r²SCAN+D4 gives Ho3AlC3 [P3m1] a formation energy of -0.2 eV per atom.
r2SCAN meta-GGA predicts that MnCu5(001) surface [C2/m] (remark: on the MnCu2 side of (001), C next to Mn, H to Cu and Mn) has a barrier to splitting adsorbed CH4 in r2SCAN of 1.17 eV, a barrier to splitting gaseous CH4 in r2SCAN of 1.103 eV, an energy of CH4's fragments side by side in r2SCAN of 0.53 eV and a transition-state energy for splitting CH4 in r2SCAN of 1.10 eV.
r2SCAN meta-GGA predicts that Ca12Ga14O33 [I-4] has a formation energy of -2.6 eV per atom.
r2SCAN meta-GGA predicts that Ba2NF [R-3m] has an electronic permittivity by r2SCAN of 4.88.
r2SCAN meta-GGA gives Ca3NiSn3 [C2/m] a density of 4.85 g/cm³, an energy above competing phases of -1 meV/atom, a cohesive energy of 3.60 eV/atom and a states at Fermi level of 0.36 per eV per atom.
r²SCAN+rVV10, against HSE06's band edges gives H in an interstitial position (H_i) in Ga2Se5 [C2/m] a defect's deepest level, from the nearer band edge of 0.73 eV, a defect's donor level, below the conduction-band bottom of 0.73 eV, a defect's acceptor level, above the valence-band top of 1.13 eV and a formation energy of interstitial H⁺ at the valence-band top of 0.22 eV.
HSE06 hybrid DFT predicts that Sn2P2Se6 [P2_1/c] has a complexity factor of the holes in HSE06 of 3.1, a hole mass in HSE06, in the lightest direction of 0.47 mₑ, a hole mass in HSE06, in the heaviest direction of 2.68 mₑ, a least vertical distance from the holes' band to the next, near its edge, in HSE06 of 0.06 eV, an assured complexity factor of the holes in HSE06 of 3.1 and an assured density-of-states mass of the holes in HSE06 of 1.57 mₑ.
r2SCAN meta-GGA predicts that rock-salt GaN [Fm-3m] (ISPIN = 1) has a formation energy of -0.2 eV per atom. Measurements on GaN (P63mc) find a formation enthalpy of -160 kJ/mol.
r²SCAN+D4 predicts that ZnTe [P4/nmm] has a formation energy of -0.4 eV per atom. Experimentally, ZnTe (F-43m) has a formation enthalpy of -119.2 kJ/mol (experimental value from handbooks).
r2SCAN meta-GGA gives MgCo7Pd24 [Pm-3m] a formation energy of 0.0 eV per atom.
r2SCAN meta-GGA predicts that LuTiSb [I4/mmm] has a bulk modulus of 82 GPa.
HSE06 hybrid DFT gives Li2CaGeO4 [I-42m] a calculated least direct gap of 6.23 eV and a calculated band gap with spin-orbit coupling of 6.17 eV.
r2SCAN meta-GGA predicts that the (010) surface of AgSbTe [Pnma] has a surface energy of 0.3 J/m².
r2SCAN meta-GGA gives Zr5Mo(001) surface [C2/m] a surface energy of 1.6 J/m².
r²SCAN+rVV10 predicts that Ge5As2Te8 [C2] has a volume of 27 Å³ per atom.
r²SCAN, against HSE06's band edges gives Co on Ga's site in Ca2Ga2O5 [Ima2] a defect's donor level, below the conduction-band bottom of 2.80 eV, a defect's acceptor level, above the valence-band top of 2.39 eV and a defect's deepest level, from the nearer band edge of 1.63 eV.
DFT (PBEsol) gives Fe2Al3 [I4/mmm] a shear modulus of 102 GPa and a Young's modulus of 254 GPa.
r2SCAN meta-GGA predicts that ErNi4P2 [P42/mnm] has a volume of 13 Å³ per atom.
r²SCAN+U predicts that Ni2Mn3O8 [C2/m] has a magnetic moment of 0.4 μB per atom.
r2SCAN meta-GGA gives Sm2Cu2Tl [Cmmm] a formation energy of -0.4 eV per atom.
r2SCAN meta-GGA gives the neutral Mg vacancy (V_Mg) in Mg4Ir7Ge6 [Im-3m] (at the Mg-rich extreme) a formation energy of 2.8 eV.
r²SCAN0 predicts that Sr16SbSi7O32 [P1] (remark: the magnetic order is undecided) has a magnetic moment of 0.0 μB per atom.
r²SCAN+U gives TiV2O4 [Cmmm] a density of 4.59 g/cm³ and an energy above competing phases of 56 meV/atom.
the study of a defect (r²SCAN, against HSE06's band edges, with one trapped carrier's self-interaction removed) gives Br in an interstitial position (Br_i) in Al5C3N [P6_3/mmc] a defect's formation energy in mid-gap, under the growth that favours it of 7.80 eV and an interstitial's formation energy in mid-gap, from its element of 6.26 eV.